With LDA, we obtain for ordered In0.5Ga0.5AlO3 (P-3m1) a heat of formation of -2.73 eV per atom. Calculations on TaPtSi2 (Pmn2_1) with PET-MAD-S 1.6 (machine-learned potential) yield a heat of formation of -0.41 eV per atom. With MACE-MPA-0 (machine-learned potential), we obtain for ordered In0.5Ga0.5N (Cm) a heat of formation of -0.21 eV per atom. Calculations on YScGa2N4 (R3m) with optB88-vdW (remark: doubtful: it includes the strain energy of another functional's geometry) yield a heat of formation of -1.06 eV per atom. Calculations on Hf3Si4C3Ge4 (R3m) with r²SCAN (remark: doubtful: it includes the strain energy of another functional's geometry) yield a heat of formation of 0.19 eV per atom. With rSCAN, we obtain for WO3 (P1) (remark: doubtful: it includes the strain energy of another functional's geometry) a heat of formation of -2.27 eV per atom. Experimentally, WO3 (P21/c) has a formation enthalpy of -842.9 kJ/mol. With LDA, we obtain for SnSi3C2Ge2 (R3m) a heat of formation of 0.18 eV per atom. Calculations on ZnIn2Se2Te2 (C2) with PBEsol yield a heat of formation of -0.43 eV per atom. With PBEsol, we obtain for WTaSi2 (Pmc2_1) a heat of formation of -0.27 eV per atom. With PW91, we obtain for PtNiCu4Ga4 (P4mm) a heat of formation of -0.11 eV per atom. With PBE, we obtain for MoCrB2 (I4_1md) a heat of formation of -0.49 eV per atom. Calculations on 21R-SiC (R3m) with revTPSS (remark: doubtful: it includes the strain energy of another functional's geometry) yield a heat of formation of 0.38 eV per atom. Experimentally, SiC (phase not stated) has a formation enthalpy of -65.3 kJ/mol, or -0.338 eV/atom (298 K, marked uncertain). Calculations on Hf4ZrTa5Si6 (P3) with PET-OMAD-S (machine-learned potential) yield a heat of formation of -0.69 eV per atom. Calculations on NbMnCo (Amm2) with PBE yield a heat of formation of -0.17 eV per atom. Calculations on Zn3Se2Te (P-3m1) with PBEsol yield a heat of formation of -0.32 eV per atom. Calculations on Pt3Au (Pm-3m) with revPBE yield a heat of formation of 0.05 eV per atom.